DFT results

crystal, space group, system, expt., theory, volume [Å^3/atom]
monoclinic BiCuCl4, P2_1/c, -, -, r²SCAN, 27.8
Ca3Mg2RuO3, P4/mmm, -, -, r²SCAN+rVV10, 14.7
cubic GeTe, Fm-3m, -, volume 27.27 Å³/atom (diffraction), r²SCAN, 26.7
CuAu-ordered CuInS2, P-4m2, -, CuInS2 (I-42d): volume 21.04 Å³/atom (diffraction), r²SCAN, 21.2
Pt8Ge, I4/mmm, -, -, r²SCAN, 15.2
trigonal In2Se3, P31m, no spin, In2Se3 (R-3m): volume 27.85 Å³/atom (diffraction), r²SCAN+rVV10, 27.6
monoclinic TiSi39C40, Cm, -, -, OFR2, 10.5
cubic HfMnCo4, F-43m, -, -, r²SCAN, 12.8
orthorhombic W4CoNi4Pt3, Pmm2, -, -, r²SCAN, 13.4
orthorhombic Pt3Ag2, Cmcm, -, -, r²SCAN, 15.9
monoclinic Cs5AsSe4, P2_1, -, -, HSE06+D3, 38.4
monoclinic La2Si2O7, P2_1/c, -, La2Si2O7 (P-1): volume 13.17 Å³/atom (diffraction), r²SCAN, 14.5
Ti6Ta3Pb4C6Sb2, C2/m, -, -, r²SCAN, 17.3
Ta5C3N3, P-31m, -, -, r²SCAN, 11.6
Th7CoCu3Si9, P-6, -, -, r²SCAN, 20.8
tetragonal Ca3Mg2Ge2WO12, I4_1/acd, -, -, r²SCAN, 12.1
rhombohedral Fe26Pt3, R3m, -, -, r²SCAN, 12.5
trigonal Co2Ni2Cu, P-3m1, -, -, r²SCAN, 10.8
IrPdSi, F-43m, -, -, r²SCAN, 14.8
hexagonal Zn5Al, P6_3/mmc, -, -, r²SCAN+rVV10, 14.4
orthorhombic Ba3OTe2, Pnma, -, -, r²SCAN+rVV10, 36.5
ScTiNb2C3N, P4/nmm, -, -, r²SCAN, 11.0
hexagonal YIr2, P6_3/mmc, -, YIr2 (Fd-3m): volume 17.75 Å³/atom (diffraction), r²SCAN, 17.8
monoclinic Rb4AsBr3, P2_1, -, -, r²SCAN+rVV10, 38.6
rhombohedral AgAu3Bi2, R-3m, -, -, r²SCAN+rVV10, 21.2
hexagonal ReB3, P-6m2, -, -, r²SCAN, 8.4
trigonal Ni2Al2Ge, P3m1, -, -, r²SCAN, 13.4
cubic MgZr3N, Pm-3m, -, -, r²SCAN, 18.4
Sr7Cu16ZnO24, P1, -, -, r²SCAN, 13.0
Sc6IrO12, R-3, -, -, r²SCAN, 11.3
BaThCuZnSi2, P3m1, -, -, GGA-PBEsol, 22.5
Cs15LiPd8I16Cl32, Cm, -, -, HSEsol, 32.6